DFT results

Within r2SCAN, the (11-20) surface of ZrWN2 (P-6m2) (5.5 Å film) (remark: doubtful: it includes the strain energy of another functional's geometry) is found to have a surface energy σ of 0.83 J m-2.
The (110) surface of Ca3BN3 (P4/mmm) (10.0 Å film) was studied in PBEsol, where its surface energy σ equals 0.66 J m-2.
A neutral Al interstitial in zinc-blende AlP (F-43m) (32-atom cell) was studied in HSE06, where its calculated maximum bandgap in the neighbourhood of the Fermi energy equals 1.947 eV and its calculated highest occupied to lowest unoccupied eigenvalue gap equals 0.000 eV. Experimentally, undoped AlP (zincblende, F-43m) has a band gap of 2.45 eV (298 K, indirect).
Within HSEsol, a sheet of Cr2O2BrCl is found to have a calculated band gap of 3.10 eV.
Si5Ge3 (P-43m, no. 215) was studied in B3LYP (remark: doubtful: it includes the strain energy of another functional's geometry), where its mixing energy relative to Ge and Si in the Fd-3m structure equals 20.80 meV per atom.
Within PBEsol, ReWO6 (P4/mmm, no. 123) is found to have a unit cell dimension a of 5.357 angstrom and a c of 3.786 angstrom.
a (1 0 0)-oriented CdBaSbF surface (P4/nmm, no. 129) (4.6 Å thin film) was studied in HSE06@PBE, where its calculated band gap equals 1.17 eV.
Within r2SCAN, Pb substituting for Ga (site 4 of 5) in Ga5AlSb6 (P3m1) (1 in 15) is found to have a unit cell dimension a of 4.391 angstrom, a c of 21.34 angstrom, a mean distance between the dopant and its 4 nearest neighbours of 2.920 angstrom and a volume change per atom of 2.646 %.
Within PBEsol, FeTeS (Pmn21) is found to have a calculated band gap of 0.27 eV.
Within PET-OMat-S (machine-learned potential), 3C-AlN is found to have an average volume per atom of 10.7 Å³/atom. In experiments on AlN (P63mc), the volume is 10.43 Å³/atom (diffraction).
Within r2SCAN, HfTi2VO8 (P2) (remark: doubtful: it includes the strain energy of another functional's geometry) is found to have a mixing energy relative to Ti3VO8 and Hf3VO8 in the C222 structure of 8.013 meV per atom.
Within PBEsol, BeS2 (Cccm) (under +4.5% of biaxial strain in the (001) plane) (remark: doubtful) is found to have a c of 5.926 angstrom.
Within r2SCAN, a neutral W-on-S antisite (next to 1 Mo and 2 W) in TaWMo2S8 (Pmm2) (24-atom cell, from the pure elements) (remark: doubtful: it includes the strain energy of another functional's geometry) is found to have a formation energy E_f of 4.99 eV.
Within PBE+D3(BJ), an ultrathin sheet of Sn2GeSe6 (P-31m, no. 162) (number of layers: 3) is found to have an energy of cleavage of 0.37 J m-2.
Sb substituting for Sn in Si2GeSn (P3m1) (1 in 9) was studied in PBEsol, where its substitution energy E_sub equals 0.42 eV.
Within PBE, a (0 0 1)-oriented Ni3GeSi2 surface (Pmmn, no. 59) (9.5 Å thin film) is found to have a vacuum work function of 4.07 eV.
Within revPBE, CaFCl (P63/mmc) is found to have a calculated lowest direct band-gap energy E_dir of 5.714 eV.
Within PBEsol, SnGe2 (Cm, no. 8) is found to have a theoretical density of 5.481 g/cm3, a mean NN distance of 2.522 angstrom, a unit cell dimension a of 18.40 angstrom, a b of 4.224 angstrom, a c of 8.458 angstrom and a conventional unit cell angle β of 103.3 degrees.
The (110) surface of zinc-blende GaSb (F-43m) (4.3 Å film) was studied in PBE, where its E_vac − E_VBM equals 4.66 eV. As measured, the (110) surface of GaSb (F-43m) has an ionisation energy of 4.91 eV ((110) face).
a (10-10)-oriented wurtzite MgO surface (11.4 Å thin film) was studied in PBEsol, where its surface energy σ equals 1.38 J m-2. In experiments on MgO (Fm-3m), the mean surface energy is 1 J/m² (298 K, in vacuum or inert gas).
A (001) film of NiSi (about 9 Å thick, with Pt for the outermost Ni) was studied in LDA, where its average DOS within approximately ±0.2 eV of the Fermi level equals 0.324 states/eV per atom.
a (11-20)-oriented AlTa surface (P-6m2, no. 187) (7.3 Å thin film) was studied in WC, where its average DOS within approximately ±0.2 eV of the Fermi level equals 0.672 states/eV per atom.
NiCoFe2 (P4/mmm, no. 123) was studied in EAM (force field) (remark: doubtful: it relaxed to a cell whose proportions differ from the given one's by over 8%; without LO-TO splitting), where its maximum zone-center phonon frequency (no LO-TO splitting) equals 278 cm⁻¹.
a (0 0 1)-oriented Cu2Pt surface (I4/mmm, no. 139) (19.6 Å thin film) was studied in MEAM (force field), where its surface energy σ equals 1.18 J m-2.
a (11-20)-oriented ZnCdMg2S4 surface (P3m1, no. 156) (10.1 Å thin film) was studied in PBE, where its mean NN distance equals 2.397 angstrom, its height difference between the highest and lowest nuclei in the film equals 8.774 angstrom and its shortest nearest-neighbor distance equals 2.259 angstrom.
An ultrathin sheet of PbBr2 (Pnma, no. 62) (number of layers: 2) was studied in LDA, where its electron band mass equals 0.31 m0.
Within MACE-MPA-0 (machine-learned potential), a neutral vacancy on the H sublattice in rock-salt NaH (32-atom supercell, H-rich conditions) is found to have a formation energy E_f of 0.87 eV.
Within PBE+D4, a (0 1 0)-oriented Cs2O6BrCl surface (Cm, no. 8) (12.8 Å thin film) is found to have a CBM depth below vacuum of 2.37 eV.
An ultrathin sheet of ZnSn3O4 (Pmm2, no. 25) (number of layers: 2) was studied in HSEsol (remark: doubtful), where its E_vac − E_VBM equals 5.22 eV.
a (11-20)-oriented Bi2SnZn surface (R3m, no. 160) (9.2 Å thin film) was studied in PET-OMat-S (machine-learned potential), where its surface energy σ equals 0.30 J m-2.
A neutral In vacancy (site 4 of 4) in In4PAs3 (R3m) (32-atom cell) was studied in PBE+D3(BJ) (remark: doubtful), where its net spin magnetic moment per cell equals 0.295 μ_B and its largest local magnetic moment (spin contribution) equals 0.059 μ_B.
The (11-20) surface of CuPt-ordered InGaP2 (R3m) (8.1 Å film) was studied in PBE, where its E_vac − E_VBM equals 5.31 eV.